[PBEsol] Ba1 Si1 (Cmcm, orthorhombic): a-axis length = 4.961 Å, lattice constant b = 11.96 Å, cell parameter along the c axis = 4.092 Å, density = 4.525 g/cm³, mean nearest-neighbour distance = 2.919 Å, closest atom–atom distance = 2.470 Å [experiment: a = 5.028, b = 11.929, c = 4.131 Å (diffraction, on the paper's own axes), density = 4.433 g/cm³ (X-ray)]
[PBE] Fe3 Y1 (R3̄m, rhombohedral): enthalpy of formation = -0.1 eV/atom